DFT results

orthorhombic In2S2Se in Immm, orthorhombic by DFT (r2SCAN) (remark: without LO-TO splitting) → highest optical phonon frequency at Γ 316 cm-1
monoclinic AuKRbAs in P21/m, monoclinic by MACE-MPA-0 (machine-learned potential) (remark: without LO-TO splitting) → highest optical phonon frequency at Γ 201 cm-1
orthorhombic Mo3TaTi2 in Cmmm, orthorhombic by DFT (r2SCAN) (remark: without LO-TO splitting) → highest optical phonon frequency at Γ 255 cm-1
hexagonal GaKSi in P-6m2, hexagonal by GAM (remark: without LO-TO splitting) → highest optical phonon frequency at Γ 370 cm-1
Ca4Au2SbP in P2/m by DFT (r2SCAN) (remark: without LO-TO splitting) → highest optical phonon frequency at Γ 238 cm-1
Ba10CaLa in I4/mmm, -2% biaxial strain in the (100) plane by DFT (r2SCAN) (remark: without LO-TO splitting) → highest optical phonon frequency at Γ 113 cm-1
zircon-type VYO4, sheared by +1.5% between the [001] and [100] axes by DFT (r2SCAN) (remark: without LO-TO splitting) → highest optical phonon frequency at Γ 915 cm-1; vs experiment: unstrained VYO4 (I41/amd): highest zone-centre phonon = 890 cm⁻¹ (spontaneous Raman)
C49 ZrSi2 by DFT (LDA) (remark: without LO-TO splitting) → highest optical phonon frequency at Γ 450 cm-1